ScPuS₃ in Pnma / r²SCAN / volume per atom 21.9 Å³/atom
Pt₂TaGa in P6₃/mmc / r²SCAN / volume per atom 16.3 Å³/atom
Cs₃Cu₂NpBr₉ in P3̄m1 / r²SCAN+U+rVV10 / volume per atom 32.5 Å³/atom
Hf₃O₃N₂ in Cm / r²SCAN / volume per atom 14.0 Å³/atom
VO(H₂PO₂)₂·H₂O in C2/c / r²SCAN+U+rVV10 / volume per atom 9.9 Å³/atom
Tl₂TcCl₆ in Fm3̄m / r²SCAN+rVV10 / volume per atom 25.6 Å³/atom
La₃Al₄Ge₂ in C2/m / r²SCAN / volume per atom 24.3 Å³/atom
Sc₂HfCu in P4/mmm / r²SCAN / volume per atom 20.1 Å³/atom
K₂ZrS₄ in Pbca / r²SCAN+rVV10 / volume per atom 25.8 Å³/atom
In₁₂GaSn₃ in P4/mmm / r²SCAN / volume per atom 26.1 Å³/atom
ZrCuSiAs-type LaMnAsO / r²SCAN / volume per atom 19.2 Å³/atom
C12H18ClNO2 in P21 / r²SCAN+rVV10 / volume per atom 9.2 Å³/atom
Mn₂OF₃ in Pnma / r²SCAN+U / volume per atom 12.2 Å³/atom
La2IrAgGa in P21/m / r²SCAN / volume per atom 24.8 Å³/atom
CaNiTi₂O₆ in C2/c / r²SCAN+U / volume per atom 12.0 Å³/atom
Ni2Sb3 in R-3c / r²SCAN / volume per atom 19.7 Å³/atom
TiIr2Ga2 in Pmmn / r²SCAN / volume per atom 16.0 Å³/atom
NiRuIr₆ in P4/mmm / r²SCAN / volume per atom 13.8 Å³/atom
CsLi6NbO6 in R-3m / r²SCAN / volume per atom 10.5 Å³/atom
CsSr₂Cr₂F₁₁ in I4/mmm / r²SCAN+U / volume per atom 15.8 Å³/atom
YRhIn₅ in P4/mmm / r²SCAN / volume per atom 22.8 Å³/atom
BaSb2S4 in Cmcm / r²SCAN+rVV10 / volume per atom 25.7 Å³/atom [experiment: BaSb2S4 (P21/c): volume = 26.58 Å³/atom (diffraction)]
Rb₂Sm₂PaTe₆ in C2/m / r²SCAN+rVV10 / volume per atom 40.8 Å³/atom
MnZn₂ in I4₁/amd / r²SCAN / volume per atom 13.9 Å³/atom